Crystal  Symmetry  Case  Theory  Remark  Result  experimental value
tetragonal Hf8N5  P-4m2  uniaxially strained by +3.6% along [001]  PBEsol  -  density of states within about 0.4 eV of the Fermi level 0.425 states/eV per atom; uniaxial stress, positive in tension 10.05 GPa  -
orthorhombic WV3Si8  Immm  -  r2SCAN  -  density of states within about 0.4 eV of the Fermi level 0.354 states/eV per atom  -
orthorhombic AlFeCo2  Cmmm  -  PBE  -  density of states within about 0.4 eV of the Fermi level 0.508 states/eV per atom; spin polarisation near the Fermi level -3.16 %; largest spin moment on one atom 2.689 μB  CoFe0.5Al0.5 (Pm-3m): ordered moment 2.68 μB (film, 10 nm, for Fe, 300 K, XMCD sum rules)
monoclinic ReWCo2O8  P2  -  r2SCAN+rVV10  doubtful  density of states within about 0.4 eV of the Fermi level 0.227 states/eV per atom; spin polarisation near the Fermi level -99.25 %; largest spin moment on one atom 2.632 μB  -
trigonal Sn3Cu2Ni6Pd  P-3m1  at 6 GPa  PBE  -  density of states within about 0.4 eV of the Fermi level 0.535 states/eV per atom  -
tetragonal Mo3P  I-42m  -  PBE  -  density of states within about 0.4 eV of the Fermi level 0.667 states/eV per atom  -
rhombohedral Co7Mo3Ti3  R3m  (11-20)-plane biaxial strain: +0.75%  LDA  -  density of states within about 0.4 eV of the Fermi level 1.405 states/eV per atom  -
tetragonal ZrHfGeSiSe8  I-4  -  PBE  -  density of states within about 0.4 eV of the Fermi level 0.277 states/eV per atom  -